Computed values

We ran v2-sregTM on orthorhombic I3F (Cmc21, no. 36) and found that its theoretical smallest direct gap is 1.640 eV.
We ran vdW-DF-C09 on orthorhombic LaPdInGa2 (Imm2, no. 44) ((100)-plane biaxial strain: +1.5%) and found that its density of states within about 0.2 eV of the Fermi level is 0.501 states/eV per atom.
When trigonal NiCuAl4 (P3m1, no. 156) ((10-10)-plane biaxial strain: -3%) is calculated with EAM (force field), the volume is 14.5 Å³ per atom.
When AgAu3O4 (P-1) (P-1 order with 43% unlike pairs) is calculated with r2SCAN, the lattice constant a is 6.919 Å, the lattice constant b is 6.766 Å, the lattice constant c is 6.660 Å, the density is 10.20 g/cm³ and the mean distance to the nearest neighbour is 2.013 Å.
Measurements on unstrained InTe (Fm-3m) find a volume of 29.22 Å³/atom (diffraction). When InTe-I ((100)-plane biaxial strain: -1.6%) is calculated with r2SCAN+SOC, the volume is 32.7 Å³ per atom.
When trigonal MnPdPtO6 (P-31c, no. 163) (↑↓↑↓ spin stacking of (0001) planes) is calculated with HSE06 (remark: doubtful: it includes the strain energy of another functional's geometry), the energy relative to the ferromagnetic start is 0.45 meV per Mn atom.
When trigonal RuPd3Co2 (P3m1, no. 156) is calculated with PET-OMat-S (machine-learned potential), the lowest optical phonon at the zone centre (negative if imaginary) is 51.96 cm⁻¹.
When rhombohedral CsIrS2 (R3m, no. 160) is calculated with rVV10, the formation energy is -0.79 eV per atom.
We ran HISS on Cd2MnPN4 (Fmm2) and found that its largest spin moment on one atom is 3.643 μB.
We ran rVV10 on triclinic C14H8AgP6O2 (P-1, no. 2) (at 3 GPa) and found that its density is 2.357 g/cm³, its mean distance to the nearest neighbour is 1.316 Å and its mean distance from the Ag site to its 4 nearest neighbours is 2.440 Å.
When URuGa5 (P4/mmm) is calculated with LDA, the density of states within about 0.4 eV of the Fermi level is 0.889 states/eV per atom and the largest spin moment on one atom is 1.438 μB.
Measurements on unstrained GaAs (F-43m) find a volume of 22.59 Å³/atom (diffraction). We ran bond-order (force field) on 2H-GaAs ((11-20)-plane biaxial strain: -1.5%) and found that its volume is 22.3 Å³ per atom.
We ran SCAN0 on monoclinic BaBiTe2F (C2/m, no. 12) and found that its theoretical band gap is 1.76 eV.
We ran PET-OMAD-S (machine-learned potential) on orthorhombic Y7Ir2Te2 (Imm2, no. 44) ((010)-plane biaxial strain: +1.5%) and found that its volume is 26.3 Å³ per atom.
When trigonal Yb2O2S (P-3m1, no. 164) is calculated with DD-PBE0 (remark: 4f levels left out), the theoretical band gap is 4.44 eV.
We ran WC on CsMnC3N3 (Fm-3m) and found that its net magnetic moment is 0.12 μB per atom.
We ran PBEsol on cubic Y3PbC (Pm-3m, no. 221) ((110)-plane biaxial strain: +0.8%) and found that its density of states within about 0.2 eV of the Fermi level is 0.456 states/eV per atom, its energy relative to the unstrained cell is 1.627 meV/atom and its mean in-plane stress, positive in tension is 1.455 GPa.
When orthorhombic Li3AgI4 (Amm2, no. 38) is calculated with PET-OMat-S (machine-learned potential), the lowest optical phonon at the zone centre (negative if imaginary) is 21.93 cm⁻¹.
When hexagonal TiNi3Ge2 (P63/mmc, no. 194) (uniaxial strain ∥ [0001]: -2.4%) is calculated with SCAN, the density of states within about 0.4 eV of the Fermi level is 0.638 states/eV per atom.
We ran LDA on tetragonal NbSnAs (P4/nmm, no. 129) (at the lattice parameters of NbGeAs) and found that its density of states within about 0.2 eV of the Fermi level is 0.303 states/eV per atom.
When monoclinic ordered LiBa0.5Sr0.25Ca0.25P (C2/m, no. 12) (uniaxial strain ∥ [100]: +1.5%) is calculated with GLLB-SC, the theoretical band gap is 2.30 eV.
In the lab, Xe (fcc, Fm-3m) at ambient pressure shows a band gap of 9.3 eV. We ran HSE06+D3 on cubic Xe (Fm-3m, no. 225) (at 8 GPa) and found that its theoretical band gap is 6.89 eV.
When monoclinic VNiSi3 (P2/m, no. 10) is calculated with MACE-MPA-0 (machine-learned potential), the lowest optical phonon at the zone centre (negative if imaginary) is 57.18 cm⁻¹.
We ran r2SCAN on tetragonal CrPd6In (P4/mmm, no. 123) (uniaxial strain ∥ [100]: +1.5%) and found that its density of states within about 0.4 eV of the Fermi level is 0.819 states/eV per atom and its largest spin moment on one atom is 3.392 μB.
We ran PBEsol on trigonal SrHg5P4 (P-3m1, no. 164) and found that its formation energy is -0.06 eV per atom.
When orthorhombic MnFe8Pd3 (Pmmm, no. 47) is calculated with HSE06, the net magnetic moment is 2.54 μB per atom.
We ran HSE06 on orthorhombic YSc2AlN4 (Pmmm, no. 47) and found that its theoretical band gap is 1.22 eV.
When trigonal LaYSiN2O2 (P3m1, no. 156) is calculated with PBEsol, the volume is 16.2 Å³ per atom.
When monoclinic Cr3Ir7 (C2/m, no. 12) is calculated with r2SCAN, the volume is 13.8 Å³ per atom.
We ran HSE06 on trigonal Li3CeSb2 (P-3m1, no. 164) (shear strain of +3.6% between the [11-20] and [1-100] directions) and found that its largest spin moment on one atom is 0.988 μB.
Experimentally, C30H12O4 (P-1) at ambient pressure has a volume of 9.88 Å³/atom (298 K, diffraction). We ran rVV10 on triclinic C30H12O4 (P-1, no. 2) (at 8 GPa) and found that its volume is 7.7 Å³ per atom.
We ran HSE06 on LiAgInTaTe4 (P222) and found that its density of states within about 0.2 eV of the Fermi level is 0.186 states/eV per atom.